{"formula": "Pt", "sg": "I4/mmm", "case": "Lu substituting for Pt, 1 in 36", "xc": "r²SCAN", "energy of substitution [eV]": -4.22}
{"formula": "tetragonal Ag3CuAl2(110) surface", "sg": "P4mm", "case": "8.6 Å slab", "xc": "HSE06", "density of states within about 0.2 eV of the Fermi energy [states/eV per atom]": 0.256}
{"formula": "Ag2MoO4", "sg": "Fd-3m", "xc": "PBEsol+DMFT", "calculated E_gap [eV]": 2.07, "experiment": "optical gap 3.38 eV (the highest of five samples, the lowest being 3.30 eV, at an unstated temperature, by diffuse reflectance, on a powder)"}
{"formula": "monoclinic Sc2In3GaN6", "sg": "Pm", "xc": "r²SCAN", "calculated widest DOS gap near the Fermi level EF [eV]": 0.857, "calculated energy gap between occupied and unoccupied states [eV]": 0.857}
{"formula": "tetragonal YNi4As2", "sg": "P42/mnm", "xc": "r2SCAN+rVV10", "density of states within about 0.4 eV of the Fermi energy [states/eV per atom]": 0.733}
{"formula": "orthorhombic LuBiO3(100) surface", "sg": "Pnma", "case": "6.1 Å slab", "xc": "HISS+SOC", "conduction band minimum below the vacuum level [eV]": 2.71}
{"formula": "monoclinic Ni2BiSbAsP", "sg": "P21", "xc": "r²SCAN", "density [g/cc]": 8.503, "⟨dNN⟩ [Å]": 2.435, "lattice parameter a [Å]": 5.997, "unit-cell parameter b [Å]": 6.011, "unit-cell parameter c [Å]": 6.008, "β (conventional cell) [°]": 92.26}
{"formula": "rhombohedral Mg2RuFeO6", "sg": "R3", "case": "neutral Li(i), 40-atom supercell", "xc": "AM05+U", "remark": "doubtful: the moment doesn't fit the electron count, so bands are partly filled on this k-mesh", "calculated energy gap between occupied and unoccupied states [eV]": 0.000}
{"formula": "Hf4Co7Si6", "sg": "Im-3m", "case": "Al substituting for Co (6-fold site), 1 in 14", "xc": "r²SCAN", "energy of substitution [eV]": 1.90}
{"formula": "monoclinic AuCuNi3Sn2(010) surface", "sg": "Cm", "case": "7.8 Å slab", "xc": "r²SCAN", "surface energy per unit area [J/m²]": 1.16}
{"formula": "orthorhombic W6SeS3", "sg": "Amm2", "xc": "OFR2", "remark": "doubtful: it includes the strain energy of another functional's geometry", "ΔH_mix relative to W3S2 (I4/mmm) and W3Se2 (I4/mmm) [meV/atom]": 5.312}
{"formula": "Sr4TeSeH4", "sg": "P2/m", "xc": "SCAN", "remark": "doubtful: it includes the strain energy of another functional's geometry", "ΔH_mix relative to Sr2TeH2 (I4/mmm) and Sr2SeH2 (I4/mmm) [meV/atom]": 11.19}
{"formula": "orthorhombic TaRh2(001) surface", "sg": "Pnma", "case": "16.5 Å slab", "xc": "GGA-PBEsol", "calculated E_gap [eV]": 0.00}
{"formula": "Fe2Co2Ni", "sg": "R3m", "case": "(11-20) surface, 4.9 Å film", "xc": "AM05", "work function Φ [eV]": 3.74}
{"formula": "orthorhombic Zr2Zn3(001) surface", "sg": "Cmcm", "case": "4.2 Å slab", "xc": "LDA", "remark": "doubtful: it includes the strain energy of another functional's geometry", "surface energy per unit area [J/m²]": 2.08}
{"formula": "orthorhombic Nb5Fe(100) surface", "sg": "Cmmm", "case": "4.5 Å slab", "xc": "MS-B86bl", "magnetic moment [μB/atom]": 0.02}
{"formula": "MgY2Ag5", "sg": "I4/mmm", "case": "neutral Ag-on-Mg antisite, 32-atom cell", "xc": "r²SCAN", "mean outward relaxation of the nearest neighbours around the defect [Å]": -0.018, "maximum change in position of a host atom [Å]": 0.065}
{"formula": "monoclinic HfTaSe2Te2", "sg": "Cm", "case": "two-dimensional structure, 2-layer-thick film", "xc": "r2SCAN+D3(BJ)", "remark": "doubtful", "work function Φ [eV]": 4.51}
{"formula": "CaSn2Bi2", "sg": "R-3m", "case": "(10-11) surface, 3.9 Å film", "xc": "GGA-PBEsol", "surface energy per unit area [J/m²]": 0.62}
{"formula": "rhombohedral ScRu2CoGa4", "sg": "R-3m", "xc": "PET-OMat-S (machine-learned potential)", "second-order elastic constant C44 [GPa]": 52.59, "Poisson's ratio (Hill)": 0.360, "isotropic aggregate VP [km s⁻¹]": 4.736, "vt (polycrystal) [km s⁻¹]": 2.212, "ΘD (elastic) [K]": 303.9}
{"formula": "Hf2Zr2CN", "sg": "Cmmm", "xc": "r²SCAN", "density of states within about 0.4 eV of the Fermi energy [states/eV per atom]": 0.483}
{"formula": "monoclinic TiVS3", "sg": "P21/m", "case": "Sb(S) (4-fold site), sublattice concentration 1/18", "xc": "PET-OMat-S (machine-learned potential)", "energy of substitution [eV]": 2.34}
{"formula": "tetragonal Mg5Au4Ge(101) surface", "sg": "P4/mmm", "case": "9.5 Å slab", "xc": "v2-sregTM", "work function Φ [eV]": 3.82}
{"formula": "monoclinic Pd4Au2Cu5(100) surface", "sg": "C2/m", "case": "12.8 Å slab", "xc": "HSE06", "remark": "doubtful", "density of states within about 0.2 eV of the Fermi energy [states/eV per atom]": 0.241}
{"formula": "tetragonal BeCd4Te5", "sg": "I-4", "case": "Tl(Cd), sublattice concentration 1/12", "xc": "PBEsol+D3(BJ)", "remark": "doubtful: the moment doesn't fit the electron count, so bands are partly filled on this k-mesh", "net μ_spin per cell [μB]": 0.682, "highest spin magnetic moment among all atomic sites [μB]": 0.084}
{"formula": "trigonal Zr3SSe3Te2", "sg": "P3m1", "xc": "rVV10", "density of states within about 0.4 eV of the Fermi energy [states/eV per atom]": 0.277}
{"formula": "rhombohedral Ir3Cu2(10-11) surface", "sg": "R-3m", "case": "4.6 Å slab", "xc": "GGA-PBEsol", "calculated E_gap [eV]": 0.00}
{"formula": "Pd7In3", "sg": "C2/m", "case": "neutral Pd-on-In antisite (next to 12 Pd), 30-atom cell, Pd-rich", "xc": "HSE06", "remark": "doubtful: it includes the strain energy of another functional's geometry", "ΔEf [eV]": -0.22}
{"formula": "orthorhombic AgCo2NiF8(100) surface", "sg": "Cmmm", "case": "9.9 Å slab", "xc": "r²SCAN", "remark": "not the ground state", "highest spin magnetic moment among all atomic sites [μB]": 2.910}
{"formula": "Si2CGe", "sg": "Cm", "xc": "r²SCAN", "density of states within about 0.4 eV of the Fermi energy [states/eV per atom]": 0.086}
{"formula": "rhombohedral palladium(0001) surface", "sg": "R-3m", "case": "20.4 Å slab", "xc": "HSE06", "density of states within about 0.2 eV of the Fermi energy [states/eV per atom]": 1.560}
{"formula": "Ti2C", "sg": "Fd-3m", "case": "Y substituting for Ti, 1 in 32", "xc": "LDA", "remark": "doubtful: it includes the strain energy of another functional's geometry", "energy of substitution [eV]": 1.62}